Calculated properties

alpha-zirconium (No. 194)
functional: DFT (PBEsol)
density of states within about 0.2 eV of the Fermi energy: 1.022 states/eV per atom
average v_F: 3.340 10⁵ m/s
G_H: 31.68 GPa
VRH Young's modulus: 85.86 GPa
elastic modulus C11: 144.9 GPa
elastic modulus C12: 70.23 GPa
lab value: shear modulus = 34 GPa (polycrystal), Young's modulus = 92 GPa (polycrystal, 298 K, iodide crystal-bar Zr, static), C11 = 143.4 GPa (single crystal, ultrasonic), C12 = 72.8 GPa (hcp, single crystal, 298 K)

Ba2BeN2 (No. 139)
functional: DFT (PBEsol)
average volume per atom: 20.0 Å³ per atom

B2 CaCd (Pm-3m)
functional: PET-OMAD-S (machine-learned potential)
bulk modulus B_0: 36 GPa

δ-AuSn
functional: SevenNet-l3i5 (machine-learned potential)
frequency of the lowest Γ-point optical mode (negative values denote imaginary frequencies): 38.44 cm⁻¹

BaCu2Se2 (No. 139), -1.5% biaxial strain in the (001) plane
functional: r2SCAN+SOC
hole conductivity effective mass (directional harmonic mean): 0.324 m_0

fcc silver, +1.5% shear strain between [110] and [001]
functional: DFT (PBE)
remark: doubtful
density of states within about 0.2 eV of the Fermi energy: 0.262 states/eV per atom

RuZr3N4 (I4/mmm)
functional: MACE-MPA-0 (machine-learned potential)
formation enthalpy: -1.23 eV per atom

CsCl-type ruthenium aluminide
functional: DFT (PBEsol)
formation enthalpy: -0.64 eV per atom
lab value: formation enthalpy = -109 kJ/mol (calorimetry)

rock-salt ZrC (Fm-3m)
functional: DFT-LDA
density of states within about 0.2 eV of the Fermi energy: 0.151 states/eV per atom
average v_F: 5.655 10⁵ m/s

Hg2ZnTe3 (No. 119)
functional: PET-OMAD-S (machine-learned potential)
formation enthalpy: -0.21 eV per atom

MgZnO2 (No. 123), +2.4% biaxial strain in the (110) plane
functional: WC
calculated smallest valence-to-conduction band gap at the same k-point: 2.509 eV
lab value: MgZnO2 (alloy, P63mc): band gap = 4.5 eV (film)

AgZnN (No. 216)
functional: DFT (PBEsol)
formation enthalpy: 0.73 eV per atom

Ti4C3N (No. 221)
functional: DFT (PBEsol)
average volume per atom: 9.7 Å³ per atom

Cd2HgS3 (P3m1)
functional: PBE+D3
average volume per atom: 25.5 Å³ per atom

iridium oxide (No. 136), +2.4% biaxial strain in the (001) plane, other dimensions held
functional: PW91
density of states within about 0.2 eV of the Fermi energy: 0.520 states/eV per atom

CsCl-type CaHg (No. 221)
functional: DFT (PBEsol)
formation enthalpy: -0.61 eV per atom
lab value: formation enthalpy = -114 kJ/mol (298 K, Knudsen effusion mass spectrometry)